Calculated properties

2H-MoTe2 [P63/mmc], +1% biaxial strain in the (0001) plane
functional: r2SCAN+rVV10
remark: doubtful: two programs disagree under rev-vdW-DF2
c: 14.13 Å
relative change in the (0001) interplanar spacing: -0.539 %
experimental value: unstrained MoTe2 (2H, P63/mmc): a = 3.518, c = 13.974 Å (literature diffraction data)

HfMgNiPd [Cmm2, orthorhombic]
functional: r2SCAN+rVV10
N(E) within ~0.4 eV of EF: 0.548 states/eV per atom
enthalpy of mixing ΔH_mix from the P4/mmm end members MgHfPd2 and MgHfNi2: 11.88 meV atom⁻¹

Ag2Se [P-3m1, trigonal]
functional: DFT (PBEsol)
volume: 19.5 Å³/atom
experimental value: Ag2Se (P212121): volume 19.80 Å³/atom (diffraction)

ordered Ba0.5Sr0.5ZnSn [P-3m1, trigonal]
functional: DFT-LDA
N(E) within ~0.2 eV of EF: 0.264 states/eV per atom

Co3Ga4V [P4/mmm, tetragonal]
functional: r2SCAN meta-GGA
ΔHf: -0.18 eV atom⁻¹

α-AgAlO2, +0.8% biaxial strain in the (0001) plane
functional: DFT (PBEsol)
energy difference ΔE with respect to the unstrained lattice: 1.368 meV atom⁻¹
mean in-plane stress σ∥ (positive = tensile): 2.826 GPa

Mo2ZrN [Cmmm]
functional: HSE06 hybrid DFT
lowest ω_opt(Γ) (< 0 if imaginary): 118.3 cm^-1

HfO4Sn [Pnc2, orthorhombic]
functional: DFT-LDA
direction-averaged optical dielectric constant: 4.542
isotropically averaged refractive index n(λ → ∞): 2.131

AgAlTi [P6_3/mmc, hexagonal]
functional: EAM (force field)
remark: doubtful: it relaxed to a cell whose proportions differ from the given one's by over 8%
C44: 12.77 GPa
Poisson's ratio from the Hill-averaged bulk and shear moduli: 0.383
longitudinal wave speed cL in a polycrystal: 4.821 km s⁻¹
speed of sound (shear waves, polycrystal): 2.103 km s⁻¹
Debye temperature derived from elastic moduli: 269.8 K

Au2InPd2Sb [P-4m2, tetragonal]
functional: HISS
N(E) within ~0.2 eV of EF: 0.375 states/eV per atom

Cu5Si [P-62m, hexagonal], -3% uniaxial strain along [11-20], other dimensions held
functional: r2SCAN meta-GGA
average nearest-neighbour interatomic distance: 2.459 Å
shortest Cu–neighbor distance in the first coordination shell: 2.441 Å
maximum distance from Cu to its first-shell neighbors: 2.560 Å

AgGeP [R3m, rhombohedral]
functional: r2SCAN meta-GGA
ΔHf: 0.00 eV atom⁻¹